Relaxed structures from a DFT study of interstitial Pd in MoSi2 (P6222)

They can include metastable forms and reference structures, such as a clean host or a free molecule. Learned potentials proposed many of the starting structures, and made any amorphous part.

A periodic cell (Mo24PdSi48, charge -4, atomic moments summing to 1.7 μB), relaxed in r2SCAN with forces of up to 0.12 eV/Å left:
73
Lattice="0 -7.9397 -6.5772 0 -7.9397 6.5772 -9.1679 0 -6.5772" pbc="T T T"
Si -8.062 -8.65 -11.008
Si -7.662 -7.273 -9.081
Mo -7.955 -9.986 -8.826
Si -8.033 -4.681 -8.786
Si -5.671 -8.636 -8.728
Mo -5.675 -5.976 -8.713
Pd -9.165 -7.839 -7.622
Si -6.863 -13.199 -6.587
Mo -4.599 -11.908 -6.571
Si -6.797 -10.619 -6.569
Mo -2.297 -7.947 -6.559
Si -4.581 -6.66 -6.552
Si -6.894 -2.695 -6.58
Si -4.574 -9.251 -6.549
Mo -6.766 -7.995 -6.454
Si -6.937 -5.309 -6.547
Si -8.999 -9.541 -6.291
Mo -8.032 -13.9 -4.509
Si -5.724 -15.233 -4.382
Si -5.722 -12.566 -4.362
Si -3.426 -11.282 -4.388
Mo -5.681 -9.963 -4.354
Mo -1.169 -9.966 -4.447
Si -3.475 -8.573 -4.385
Si -1.128 -7.262 -4.432
Mo -3.487 -5.928 -4.429
Si -5.757 -4.648 -4.384
Si -1.21 -4.596 -4.405
Si -8.026 -3.382 -4.406
Si -3.456 -3.303 -4.394
Mo -5.739 -2.006 -4.398
Si -7.971 -11.294 -4.347
Si -8.006 -8.584 -4.306
Si -5.675 -7.303 -4.332
Mo -7.991 -6.04 -4.16
Si -1.466 -8.607 -2.454
Mo -1.277 -5.86 -2.333
Si -3.464 -15.221 -2.167
Si -3.385 -12.539 -2.177
Si -5.787 -11.292 -2.172
Si -1.151 -11.23 -2.183
Mo -7.988 -9.918 -2.202
Mo -3.46 -9.924 -2.191
Si -5.708 -8.61 -2.165
Si -7.974 -4.606 -2.154
Si -3.449 -4.613 -2.213
Si -5.76 -3.327 -2.214
Si -1.242 -3.32 -2.23
Mo -3.487 -1.967 -2.194
Mo -1.168 -13.9 -2.147
Si -8.039 -7.343 -2.126
Si -3.48 -7.227 -2.142
Mo -5.686 -5.95 -2.148
Mo -0.107 -3.865 -0.171
Si -0.006 -14.612 -0.017
Si -2.325 -13.178 0
Mo -4.587 -11.881 0.004
Mo -0.004 -11.917 0.019
Si -2.284 -10.55 0.007
Si -4.597 -9.231 0.022
Mo -6.885 -7.961 0.013
Si -4.583 -6.645 0.038
Si -2.346 -5.255 -0.031
Si -2.329 -2.675 -0.033
Si -0.025 -1.294 -0.034
Mo -2.422 -7.909 0.154
Si -0.111 -6.184 0.389
Si -3.502 -8.587 2.226
Mo -3.469 -5.924 2.232
Si -1.113 -4.637 2.185
Mo -1.169 -9.954 2.261
Si -1.126 -7.313 2.268
Si -1.134 -8.603 4.412

A periodic cell (Mo54PdSi108), relaxed in r2SCAN with forces of up to 0.17 eV/Å left:
163
Lattice="0 0 13.1544 13.7519 0 0 6.876 11.9095 0" pbc="T T T"
Si 11.474 2.626 0.003
Si 2.39 2.706 0.005
Mo 4.6 3.978 -0.001
Mo 9.172 3.96 0.001
Mo 16.027 7.933 0
Mo 11.455 7.951 0.001
Si 18.238 9.204 0.006
Si 9.153 9.286 0.004
Pd 0.001 0 1.092
Si 3.539 0.716 2.181
Si 8.027 0.653 2.189
Mo 5.745 1.995 2.189
Mo 10.269 2 2.207
Si 3.444 3.345 2.22
Si 7.988 3.339 2.194
Si 12.619 3.285 2.183
Si 5.755 4.628 2.196
Si 10.346 4.618 2.189
Si 14.936 4.628 2.206
Mo 12.615 5.946 2.186
Mo 3.439 5.955 2.194
Mo 8.016 5.963 2.186
Si 5.694 7.283 2.206
Si 10.284 7.292 2.189
Si 14.874 7.282 2.196
Si 8.01 8.625 2.183
Si 12.641 8.571 2.194
Si 17.186 8.565 2.22
Mo 10.361 9.909 2.207
Mo 14.884 9.914 2.189
Si 17.091 11.194 2.182
Si 12.602 11.257 2.188
Mo 1.254 2.059 2.264
Mo 19.377 9.851 2.264
Si 12.227 0.623 2.485
Si 8.403 11.288 2.485
Si 10.256 0.634 4.417
Si 1.123 0.71 4.444
Si 5.724 0.659 4.389
Mo 3.488 2.005 4.417
Mo 8.016 1.989 4.386
Mo 12.584 2.01 4.438
Si 5.753 3.325 4.395
Si 10.32 3.34 4.394
Si 14.95 3.356 4.4
Si 3.433 4.633 4.398
Si 7.999 4.627 4.383
Si 12.586 4.62 4.378
Mo 5.728 5.946 4.391
Mo 10.313 5.955 4.373
Mo 14.899 5.965 4.39
Si 8.041 7.291 4.378
Si 12.628 7.283 4.384
Si 17.195 7.277 4.398
Si 5.677 8.555 4.4
Si 10.307 8.571 4.394
Si 14.874 8.585 4.396
Mo 8.043 9.901 4.438
Mo 12.612 9.921 4.386
Mo 17.138 9.905 4.418
Si 19.503 11.2 4.444
Si 10.372 11.276 4.417
Si 14.903 11.251 4.39
Mo 2.296 0.005 6.582
Mo 6.876 0.001 6.572
Si 4.599 1.298 6.58
Si 9.157 1.306 6.584
Si 13.747 1.306 6.599
Si 2.303 2.68 6.584
Si 6.877 2.677 6.574
Si 11.446 2.686 6.587
Mo 4.59 3.982 6.589
Mo 9.167 3.977 6.574
Mo 13.756 3.98 6.58
Si 6.877 5.272 6.578
Si 11.46 5.277 6.572
Si 16.046 5.279 6.581
Si 4.582 6.631 6.581
Si 9.168 6.634 6.572
Si 13.751 6.639 6.578
Mo 6.87 7.93 6.58
Mo 11.46 7.934 6.574
Mo 16.038 7.928 6.589
Si 9.181 9.224 6.587
Si 13.75 9.234 6.575
Si 18.324 9.231 6.584
Si 6.88 10.605 6.598
Si 11.471 10.606 6.584
Si 16.029 10.613 6.581
Mo 18.331 11.906 6.583
Si 12.624 0.656 8.743
Si 8.005 11.254 8.742
Si 3.473 0.655 8.757
Si 8.034 0.652 8.759
Mo 1.153 1.987 8.76
Mo 5.745 1.984 8.753
Mo 10.304 1.986 8.762
Si 3.424 3.335 8.76
Si 8.003 3.321 8.763
Si 12.58 3.34 8.755
Si 5.757 4.618 8.767
Si 10.33 4.623 8.769
Si 14.919 4.632 8.757
Mo 3.439 5.955 8.769
Mo 8.028 5.951 8.767
Mo 12.602 5.959 8.767
Si 5.709 7.277 8.757
Si 10.299 7.287 8.769
Si 14.872 7.292 8.767
Si 8.049 8.57 8.755
Si 12.626 8.589 8.763
Si 17.206 8.575 8.761
Mo 10.326 9.924 8.762
Mo 14.886 9.925 8.754
Mo 19.477 9.922 8.761
Si 12.595 11.257 8.759
Si 17.156 11.255 8.758
Si 1.177 0.618 10.897
Si 10.247 0.64 10.942
Si 5.728 0.657 10.943
Mo 3.482 2.019 10.921
Mo 8.013 1.989 10.949
Mo 12.595 2.017 10.902
Si 5.755 3.32 10.946
Si 14.952 3.346 10.925
Si 12.575 4.642 10.947
Si 8.051 7.268 10.947
Si 5.675 8.564 10.925
Si 14.872 8.59 10.947
Mo 8.031 9.893 10.902
Mo 12.613 9.922 10.949
Mo 17.145 9.892 10.921
Si 10.38 11.27 10.942
Si 14.899 11.254 10.943
Si 19.45 11.292 10.897
Si 10.334 3.32 10.963
Si 3.434 4.629 10.952
Si 8.005 4.614 10.958
Mo 5.728 5.947 10.954
Mo 10.313 5.955 10.967
Mo 14.898 5.963 10.954
Si 12.621 7.296 10.958
Si 17.193 7.282 10.952
Si 10.293 8.591 10.963
Si 13.977 1.634 12.856
Si 6.649 10.276 12.855
Mo 6.876 0.001 13.147
Mo 2.407 0.056 13.079
Si 4.618 1.31 13.121
Si 9.153 1.289 13.135
Si 6.885 2.67 13.145
Mo 13.761 4.018 13.134
Si 6.885 5.249 13.147
Si 13.743 6.662 13.147
Mo 6.866 7.894 13.133
Si 13.743 9.242 13.145
Si 11.475 10.622 13.135
Si 16.01 10.6 13.122
Mo 18.221 11.856 13.079
Si 11.456 5.261 13.153
Si 16.049 5.285 13.153
Si 4.579 6.625 13.153
Si 9.171 6.65 13.153

A periodic cell (Mo54PdSi108, charge -2), relaxed in r2SCAN with forces of up to 0.14 eV/Å left:
163
Lattice="0 0 13.1544 13.7519 0 0 6.876 11.9095 0" pbc="T T T"
Mo 2.286 0.01 0
Mo 6.876 0.045 0.02
Mo 11.478 0.043 0.044
Si 9.18 1.298 0.003
Si 13.751 1.288 0.015
Si 6.891 2.691 0.004
Si 11.466 2.67 0.011
Mo 13.765 3.936 0.024
Mo 4.605 3.962 0
Si 6.895 5.269 0.011
Si 4.63 6.62 0.037
Si 9.168 6.649 0.016
Mo 6.905 7.928 0.025
Si 9.151 9.247 0.029
Si 6.878 10.617 0.019
Si 16.043 10.578 0.023
Mo 16.177 7.867 0.109
Mo 11.371 7.995 0.062
Si 18.389 9.214 0.059
Si 13.963 6.342 0.264
Si 13.549 9.566 0.294
Si 3.447 0.662 2.196
Si 8.059 0.676 2.204
Si 12.635 0.654 2.209
Mo 1.157 1.98 2.203
Mo 5.731 1.994 2.196
Mo 10.309 2.001 2.202
Si 3.44 3.318 2.201
Si 8.013 3.329 2.197
Si 12.58 3.306 2.205
Si 5.759 4.622 2.209
Si 10.338 4.622 2.192
Si 14.959 4.597 2.221
Mo 3.494 5.92 2.246
Mo 12.595 5.928 2.239
Mo 8.026 5.95 2.204
Si 5.741 7.281 2.22
Si 10.263 7.298 2.205
Si 14.928 7.316 2.248
Si 8.039 8.598 2.216
Si 17.265 8.581 2.224
Mo 5.753 9.927 2.213
Mo 10.28 9.955 2.221
Si 8.006 11.263 2.209
Si 12.557 11.288 2.221
Si 17.176 11.27 2.199
Si 12.583 8.558 2.251
Mo 14.91 9.96 2.26
Si 1.114 0.652 4.392
Si 5.697 0.672 4.386
Si 10.293 0.658 4.391
Mo 3.429 1.987 4.38
Mo 8.031 2.003 4.377
Mo 12.599 1.982 4.389
Si 5.753 3.326 4.387
Si 10.324 3.321 4.388
Si 14.915 3.313 4.396
Si 3.415 4.604 4.397
Si 7.999 4.621 4.392
Si 12.578 4.603 4.396
Mo 14.89 5.946 4.38
Mo 5.746 5.956 4.408
Mo 10.296 5.952 4.39
Si 8.027 7.289 4.399
Si 12.617 7.279 4.406
Si 17.224 7.284 4.401
Si 5.713 8.595 4.406
Si 10.271 8.597 4.389
Si 14.871 8.591 4.406
Mo 8.008 9.926 4.404
Mo 12.587 9.927 4.385
Mo 17.199 9.928 4.392
Si 10.32 11.277 4.389
Si 14.918 11.292 4.396
Si 19.496 11.263 4.401
Mo 6.846 0.056 6.539
Si 13.711 9.236 6.521
Si 16.041 10.64 6.549
Mo 2.274 0.014 6.565
Mo 11.451 0.004 6.586
Si 4.573 1.316 6.566
Si 9.159 1.312 6.585
Si 13.74 1.298 6.584
Si 2.288 2.664 6.575
Si 6.868 2.668 6.569
Si 11.452 2.657 6.586
Mo 4.582 3.964 6.566
Mo 9.163 3.964 6.585
Mo 13.751 3.956 6.574
Si 11.436 5.25 6.561
Si 6.87 5.266 6.586
Si 16.049 5.274 6.572
Si 4.584 6.648 6.583
Si 9.148 6.634 6.572
Si 13.74 6.625 6.555
Mo 6.868 7.944 6.589
Mo 11.432 7.937 6.56
Mo 16.035 7.924 6.55
Si 9.144 9.236 6.572
Si 18.323 9.237 6.589
Si 6.859 10.611 6.59
Si 11.436 10.628 6.561
Mo 14.824 9.901 8.579
Mo 3.483 5.942 8.745
Mo 12.566 5.92 8.704
Si 10.256 7.3 8.737
Si 14.846 7.277 8.716
Si 12.61 8.626 8.691
Mo 10.257 9.947 8.731
Si 12.543 11.291 8.724
Si 8.03 0.623 8.763
Si 12.611 0.646 8.784
Si 3.438 0.667 8.753
Mo 1.143 1.975 8.764
Mo 5.721 1.997 8.76
Mo 10.31 1.972 8.787
Si 3.427 3.317 8.76
Si 7.994 3.303 8.77
Si 12.58 3.314 8.776
Si 5.744 4.622 8.763
Si 10.318 4.593 8.764
Si 14.944 4.595 8.75
Mo 8.013 5.948 8.77
Si 5.701 7.292 8.78
Si 8.022 8.597 8.768
Si 17.174 8.628 8.783
Mo 19.471 9.927 8.778
Si 17.153 11.226 8.798
Si 7.99 11.265 8.764
Si 15.348 8.688 10.603
Si 12.255 7.303 10.674
Si 5.703 0.651 10.935
Si 14.937 3.325 10.945
Si 3.445 4.608 10.938
Mo 15.004 5.879 10.875
Mo 12.497 10.007 10.871
Si 14.909 11.194 10.948
Si 10.311 11.287 10.929
Si 10.297 0.618 10.983
Si 1.126 0.663 10.961
Mo 3.442 1.989 10.961
Mo 8.017 1.966 10.967
Mo 12.622 1.996 10.968
Si 5.757 3.307 10.955
Si 10.352 3.314 10.969
Si 7.989 4.594 10.959
Si 12.629 4.653 10.962
Mo 5.756 5.936 10.973
Mo 10.277 5.941 10.95
Si 8.031 7.285 10.967
Si 17.294 7.263 10.988
Si 5.743 8.574 10.991
Si 10.227 8.65 10.962
Mo 8.015 9.936 10.97
Si 19.528 11.279 10.991
Mo 17.341 9.903 11.122
Pd 13.821 7.986 12.003
Si 4.587 1.315 13.149
Mo 9.178 3.98 13.149
Si 11.481 5.308 13.146
Si 11.382 10.644 13.134
Si 2.302 2.665 13.153
Si 16.14 5.257 13.15

A periodic cell (Mo54PdSi108, charge -4), relaxed in r2SCAN:
163
Lattice="0 0 13.1544 13.7519 0 0 6.876 11.9095 0" pbc="T T T"
Si 4.602 1.345 -0.001
Si 9.258 1.292 0.006
Si 13.776 1.3 0.01
Si 2.304 2.684 0.019
Si 11.508 2.651 0.043
Mo 13.784 3.959 0.024
Si 16.04 5.282 0.025
Si 9.131 6.611 0.047
Si 13.752 6.644 0.021
Mo 11.473 7.98 0.047
Si 13.747 9.224 0.016
Si 11.458 10.608 0.008
Mo 13.765 11.878 0.023
Mo 18.357 11.906 -0.001
Mo 9.308 3.895 0.132
Mo 4.497 4.021 0.076
Si 11.506 5.246 0.073
Si 7.071 2.384 0.266
Si 6.753 5.711 0.359
Si 3.46 0.642 2.191
Si 8.08 0.622 2.224
Si 12.643 0.644 2.207
Mo 5.717 1.937 2.25
Mo 1.152 1.974 2.205
Si 3.402 3.325 2.208
Si 12.625 3.305 2.224
Si 5.764 4.588 2.246
Si 14.928 4.626 2.212
Mo 12.639 5.949 2.216
Mo 17.167 5.985 2.214
Si 5.771 7.278 2.174
Si 10.284 7.276 2.21
Si 14.895 7.287 2.204
Si 8.029 8.562 2.168
Si 12.633 8.582 2.211
Si 17.224 8.587 2.182
Mo 5.741 9.916 2.186
Mo 10.302 9.927 2.194
Mo 14.908 9.916 2.199
Si 8.015 11.245 2.185
Si 12.574 11.238 2.204
Si 17.194 11.248 2.199
Mo 10.377 1.94 2.25
Si 8.04 3.317 2.272
Si 10.396 4.597 2.254
Mo 8.045 5.875 2.4
Si 1.13 0.639 4.386
Si 5.706 0.621 4.401
Si 10.299 0.624 4.399
Mo 8.024 1.95 4.399
Mo 3.424 1.973 4.394
Mo 12.636 1.976 4.412
Si 5.74 3.295 4.406
Si 10.368 3.307 4.409
Si 14.913 3.312 4.397
Si 3.413 4.625 4.387
Si 8.013 4.576 4.441
Si 12.604 4.621 4.412
Mo 5.707 5.938 4.409
Mo 10.381 5.961 4.428
Mo 14.897 5.951 4.405
Si 8.064 7.312 4.414
Si 12.626 7.283 4.407
Si 17.211 7.296 4.38
Si 5.705 8.585 4.367
Si 10.304 8.592 4.386
Si 14.874 8.585 4.383
Mo 8.037 9.93 4.377
Mo 12.604 9.916 4.386
Mo 17.195 9.92 4.377
Si 10.326 11.248 4.383
Si 14.922 11.24 4.394
Si 19.513 11.249 4.378
Si 6.838 5.252 6.526
Mo 6.854 7.996 6.54
Si 4.566 1.277 6.566
Si 9.181 1.295 6.58
Si 13.756 1.29 6.585
Si 6.866 2.644 6.561
Si 2.28 2.659 6.574
Si 11.471 2.67 6.588
Mo 4.558 3.95 6.568
Mo 9.17 3.937 6.558
Mo 13.752 3.968 6.591
Si 11.464 5.259 6.601
Si 16.025 5.258 6.569
Si 13.743 6.639 6.591
Si 4.563 6.658 6.559
Si 9.182 6.667 6.552
Mo 11.463 7.951 6.591
Mo 16.027 7.956 6.556
Si 9.17 9.245 6.582
Si 13.746 9.234 6.582
Si 18.334 9.251 6.555
Si 6.876 10.602 6.561
Si 11.46 10.592 6.585
Si 16.046 10.597 6.572
Mo 9.167 11.899 6.581
Mo 13.754 11.887 6.575
Mo 18.339 11.902 6.563
Mo 7.949 5.93 8.567
Mo 5.7 1.946 8.718
Si 3.381 3.335 8.745
Si 7.972 3.311 8.722
Si 5.734 4.648 8.696
Mo 17.126 5.983 8.718
Si 5.665 7.328 8.715
Si 17.184 8.613 8.744
Si 3.451 0.625 8.764
Si 8.061 0.635 8.759
Si 12.621 0.66 8.764
Mo 10.357 1.976 8.754
Mo 14.892 1.985 8.77
Si 12.581 3.326 8.787
Si 14.902 4.63 8.77
Si 10.297 4.665 8.794
Mo 12.597 5.957 8.783
Si 10.283 7.259 8.8
Si 14.869 7.297 8.762
Si 8.041 8.569 8.759
Si 12.613 8.59 8.784
Mo 10.328 9.912 8.775
Mo 14.891 9.921 8.763
Mo 19.467 9.946 8.752
Si 7.998 11.256 8.758
Si 12.584 11.253 8.777
Si 17.176 11.267 8.756
Si 8.452 4.733 10.607
Si 5.413 3.34 10.702
Mo 5.604 6.035 10.837
Si 10.313 0.648 10.942
Mo 8.117 1.93 10.891
Mo 3.411 1.978 10.946
Si 8.043 7.238 10.923
Si 17.179 7.319 10.925
Si 5.675 8.615 10.895
Mo 17.172 9.943 10.944
Mo 8.057 9.952 10.921
Si 14.931 11.273 10.949
Si 19.514 11.258 10.947
Si 1.121 0.633 10.952
Si 5.746 0.683 10.969
Mo 12.63 1.974 10.976
Si 10.406 3.304 11.002
Si 14.915 3.32 10.971
Si 12.618 4.609 10.999
Si 3.373 4.69 10.961
Mo 14.892 5.967 10.967
Si 12.65 7.31 10.993
Si 10.303 8.565 10.983
Si 14.873 8.606 10.958
Mo 12.619 9.936 10.974
Si 10.341 11.254 10.96
Mo 10.464 5.935 11.133
Pd 6.947 4.084 12.06
Mo 6.789 8.056 12.991
Mo 2.303 0.013 13.148
Si 4.541 6.69 13.121
Mo 16.029 7.951 13.146
Si 9.149 9.232 13.139
Si 18.318 9.258 13.123
Si 6.889 10.637 13.13
Si 16.053 10.603 13.151

A periodic cell (Mo24PdSi48), relaxed in HSE06:
73
Lattice="0 -7.9397 -6.5772 0 -7.9397 6.5772 -9.1679 0 -6.5772" pbc="T T T"
Pd -9.167 -7.94 -12.06
Si -7.66 -8.577 -10.676
Si -7.962 -4.605 -8.765
Mo -8.003 -9.945 -8.715
Si -5.695 -8.577 -8.742
Si -8.059 -7.236 -8.717
Mo -5.697 -5.934 -8.74
Si -8.969 -14.256 -6.871
Mo -2.395 -8.01 -6.655
Si -6.801 -13.183 -6.58
Mo -9.165 -11.879 -6.586
Mo -4.584 -11.909 -6.559
Si -6.857 -10.611 -6.566
Si -4.607 -9.248 -6.593
Mo -6.882 -7.93 -6.572
Si -4.583 -6.656 -6.588
Si -9.166 -6.649 -6.557
Si -6.871 -5.256 -6.571
Si -6.879 -2.619 -6.569
Mo -4.583 -3.97 -6.542
Si -5.652 -15.163 -4.394
Si -7.988 -11.269 -4.38
Si -3.437 -11.276 -4.351
Mo -5.731 -9.917 -4.395
Si -3.518 -8.654 -4.391
Si -8.033 -8.595 -4.406
Si -5.721 -7.276 -4.398
Mo -3.464 -5.955 -4.386
Mo -8.028 -5.944 -4.394
Si -1.127 -4.674 -4.404
Si -5.78 -4.593 -4.389
Si -8.044 -3.265 -4.406
Si -3.391 -3.345 -4.389
Mo -5.708 -1.984 -4.387
Mo -7.924 -13.831 -4.31
Si -5.735 -12.543 -4.349
Mo -1.249 -9.987 -4.313
Si -1.509 -7.3 -4.103
Si -8.011 -7.32 -2.254
Si -3.493 -15.239 -2.204
Mo -1.169 -13.88 -2.246
Si -3.435 -12.575 -2.164
Si -1.211 -11.275 -2.188
Si -5.739 -11.245 -2.164
Mo -8.005 -9.941 -2.245
Mo -3.477 -9.947 -2.163
Si -5.682 -8.581 -2.202
Si -3.478 -7.304 -2.167
Mo -5.693 -5.92 -2.233
Si -7.97 -4.592 -2.233
Si -3.444 -4.62 -2.192
Si -5.73 -3.322 -2.193
Si -1.205 -3.349 -2.234
Mo -3.48 -2.02 -2.234
Si -1.116 -8.643 -2.14
Mo -1.172 -5.937 -2.138
Si -0.204 -1.623 -0.294
Mo -6.772 -7.869 -0.079
Si -2.289 -13.259 0.007
Si -2.296 -10.624 0.007
Si -4.584 -9.225 -0.012
Si -0.003 -9.229 0.019
Mo -2.286 -7.949 0.006
Si -4.561 -6.632 -0.017
Si -2.311 -5.269 0.011
Mo -0.004 -4.002 -0.01
Si -2.369 -2.697 -0.003
Mo -1.144 -9.933 2.183
Si -3.45 -8.602 2.18
Si -1.137 -7.285 2.169
Mo -3.442 -5.962 2.183
Si -1.183 -4.608 2.199
Si -1.164 -8.561 4.323

A periodic cell (Mo24PdSi48, charge -2), relaxed in HSE06 with forces of up to 0.18 eV/Å left:
73
Lattice="0 -7.9397 -6.5772 0 -7.9397 6.5772 -9.1679 0 -6.5772" pbc="T T T"
Si -8.082 -8.586 -11.011
Mo -8.126 -9.858 -8.875
Si -5.727 -8.69 -8.791
Si -8.053 -7.319 -8.805
Mo -5.746 -5.997 -8.796
Si -8 -4.65 -8.772
Pd -6.814 -11.868 -7.751
Si -6.901 -2.707 -6.657
Si -9.15 -14.53 -6.604
Si -4.587 -9.297 -6.575
Mo -6.867 -7.934 -6.57
Mo -2.275 -7.888 -6.581
Si -4.566 -6.652 -6.604
Si -6.886 -5.287 -6.618
Mo -9.156 -4.001 -6.603
Si -6.695 -13.497 -6.339
Si -7.061 -10.31 -6.302
Mo -5.808 -2.035 -4.624
Mo -8.064 -5.995 -4.477
Si -5.776 -4.64 -4.45
Si -8.005 -3.297 -4.469
Si -5.686 -15.298 -4.386
Mo -8.04 -13.913 -4.364
Si -5.707 -12.561 -4.351
Si -3.389 -11.275 -4.385
Mo -1.175 -9.912 -4.434
Si -8.075 -8.577 -4.368
Si -3.437 -8.598 -4.42
Si -5.669 -7.298 -4.412
Si -1.14 -7.266 -4.418
Mo -3.417 -5.959 -4.418
Si -1.207 -4.614 -4.392
Si -3.473 -3.292 -4.385
Si -8.05 -11.301 -4.347
Mo -5.713 -9.914 -4.343
Si -5.293 -3.228 -2.569
Si -8.353 -4.636 -2.498
Mo -5.632 -6.028 -2.303
Si -3.489 -15.302 -2.188
Mo -1.163 -13.9 -2.216
Si -3.413 -12.595 -2.199
Si -5.756 -11.28 -2.2
Si -1.228 -11.221 -2.201
Mo -8.026 -9.929 -2.21
Mo -3.432 -9.942 -2.21
Si -5.692 -8.569 -2.22
Si -1.138 -8.583 -2.244
Si -3.456 -7.305 -2.241
Si -8.008 -7.239 -2.208
Mo -1.148 -5.97 -2.204
Si -3.345 -4.654 -2.178
Si -1.148 -3.336 -2.185
Mo -3.288 -2.04 -2.027
Mo -4.596 -11.949 -0.058
Si -4.588 -9.236 -0.06
Si -2.304 -13.212 -0.002
Si -2.315 -10.629 0.004
Si -0.089 -9.24 -0.032
Mo -2.293 -7.959 -0.033
Mo -6.888 -7.926 -0.028
Si -4.503 -6.659 -0.017
Si -0.004 -6.669 -0.042
Si -2.275 -5.31 0.004
Si -2.244 -2.718 0.027
Si -0.015 -1.276 -0.027
Mo -0.09 -11.855 0.053
Mo -4.461 -4.069 0.097
Mo -1.192 -9.907 2.199
Si -3.465 -8.652 2.211
Si -1.17 -7.319 2.176
Mo -3.401 -6.02 2.221
Si -1.171 -4.629 2.152
Si -1.092 -8.577 4.384

A periodic cell (Mo24PdSi48, charge -4), relaxed in HSE06:
73
Lattice="0 -7.9397 -6.5772 0 -7.9397 6.5772 -9.1679 0 -6.5772" pbc="T T T"
Si -8.07 -8.618 -11.008
Si -7.615 -7.176 -9.127
Mo -7.951 -9.967 -8.837
Si -8.02 -4.705 -8.791
Si -5.672 -8.605 -8.718
Mo -5.603 -5.998 -8.56
Pd -9.108 -7.806 -7.661
Si -6.873 -13.193 -6.603
Mo -4.598 -11.905 -6.576
Si -6.806 -10.609 -6.552
Mo -2.294 -7.988 -6.554
Si -6.893 -2.677 -6.585
Si -4.576 -9.278 -6.543
Si -4.557 -6.693 -6.512
Si -6.923 -5.308 -6.519
Mo -6.764 -8.025 -6.423
Si -9.018 -9.503 -6.316
Mo -8.105 -13.932 -4.603
Si -5.769 -15.183 -4.352
Si -7.978 -11.314 -4.359
Si -3.438 -11.287 -4.384
Mo -1.16 -9.986 -4.434
Si -3.472 -8.595 -4.384
Si -1.137 -7.274 -4.439
Mo -3.482 -5.928 -4.428
Si -5.755 -4.635 -4.383
Si -1.22 -4.602 -4.419
Si -8.019 -3.363 -4.402
Si -3.459 -3.289 -4.39
Mo -5.742 -1.979 -4.394
Si -5.746 -12.612 -4.338
Mo -5.678 -9.991 -4.329
Si -8.017 -8.594 -4.309
Si -5.68 -7.31 -4.324
Mo -7.998 -6.039 -4.146
Si -1.432 -8.607 -2.444
Mo -1.291 -5.89 -2.315
Si -3.393 -12.547 -2.168
Si -5.782 -11.317 -2.158
Si -1.153 -11.228 -2.184
Mo -8 -9.934 -2.223
Mo -3.439 -9.918 -2.19
Si -5.706 -8.62 -2.166
Si -3.49 -7.238 -2.17
Mo -5.683 -5.951 -2.153
Si -7.977 -4.589 -2.156
Si -3.462 -4.616 -2.209
Si -5.765 -3.311 -2.217
Si -1.235 -3.329 -2.239
Mo -3.484 -1.979 -2.199
Si -3.45 -15.23 -2.15
Mo -1.18 -13.905 -2.147
Si -8.041 -7.353 -2.134
Mo -0.102 -3.878 -0.189
Si -0.038 -14.627 -0.047
Si -2.329 -13.167 0.002
Mo -0.018 -11.879 0.003
Mo -4.585 -11.835 0.02
Si -2.284 -10.542 0.005
Si -4.595 -9.232 0.027
Mo -6.886 -7.971 -0.018
Si -4.591 -6.647 0.036
Si -2.341 -5.241 -0.009
Si -2.325 -2.679 -0.034
Si -0.025 -1.321 -0.035
Mo -2.381 -7.882 0.116
Si -0.087 -6.198 0.388
Mo -1.186 -9.941 2.247
Si -3.514 -8.563 2.218
Mo -3.495 -5.925 2.223
Si -1.099 -4.636 2.193
Si -1.125 -7.317 2.263
Si -1.138 -8.615 4.409

A periodic cell (Mo24PdSi48, charge -3, net moment 1 μB), relaxed in HSE06 with forces of up to 0.13 eV/Å left:
73
Lattice="0 -7.9397 -6.5772 0 -7.9397 6.5772 -9.1679 0 -6.5772" pbc="T T T"
Si -8.06 -8.663 -11.007
Si -7.679 -7.292 -9.059
Mo -7.942 -9.992 -8.824
Mo -5.703 -5.96 -8.753
Si -8.05 -4.675 -8.776
Si -5.674 -8.645 -8.735
Si -9.163 -14.603 -6.579
Si -6.86 -13.201 -6.579
Mo -4.595 -11.898 -6.578
Si -6.794 -10.614 -6.575
Mo -2.293 -7.94 -6.56
Si -4.591 -6.654 -6.556
Si -6.935 -5.314 -6.552
Si -6.895 -2.7 -6.582
Si -4.575 -9.242 -6.55
Mo -6.766 -7.987 -6.46
Si -9 -9.533 -6.285
Mo -7.995 -13.882 -4.47
Si -5.704 -15.248 -4.399
Si -5.715 -12.554 -4.372
Si -3.422 -11.277 -4.391
Mo -5.677 -9.963 -4.352
Mo -1.17 -9.965 -4.445
Si -3.474 -8.576 -4.389
Si -1.118 -7.261 -4.419
Mo -3.49 -5.929 -4.424
Si -5.763 -4.654 -4.388
Si -1.21 -4.602 -4.39
Si -8.025 -3.384 -4.403
Si -3.458 -3.308 -4.401
Mo -5.726 -2.01 -4.408
Si -7.967 -11.284 -4.342
Si -8.003 -8.577 -4.306
Si -5.683 -7.303 -4.336
Mo -8.002 -6.045 -4.153
Si -1.467 -8.606 -2.444
Mo -1.297 -5.883 -2.302
Si -3.463 -15.211 -2.17
Si -3.382 -12.54 -2.185
Si -5.787 -11.287 -2.18
Si -1.141 -11.231 -2.178
Mo -7.99 -9.913 -2.2
Mo -3.464 -9.923 -2.184
Si -5.713 -8.611 -2.168
Si -3.496 -7.234 -2.161
Si -7.974 -4.612 -2.152
Si -3.454 -4.614 -2.213
Si -5.761 -3.33 -2.221
Si -1.247 -3.324 -2.226
Mo -3.49 -1.967 -2.191
Mo -1.167 -13.904 -2.136
Si -8.04 -7.338 -2.125
Mo -5.684 -5.955 -2.142
Pd -0.002 -7.854 -1.04
Mo -0.11 -3.869 -0.182
Si -2.324 -13.186 0.005
Mo -4.598 -11.902 -0.018
Mo -0.007 -11.915 0.033
Si -2.281 -10.551 0.005
Si -4.593 -9.232 0.016
Mo -6.881 -7.961 0.012
Si -4.58 -6.64 0.033
Si -2.346 -5.238 -0.018
Si -2.327 -2.668 -0.03
Si -0.029 -1.297 -0.027
Mo -2.408 -7.9 0.13
Si -0.107 -6.194 0.379
Si -3.494 -8.585 2.218
Mo -3.474 -5.922 2.226
Si -1.108 -4.634 2.191
Mo -1.178 -9.95 2.261
Si -1.129 -7.311 2.262
Si -1.133 -8.597 4.414
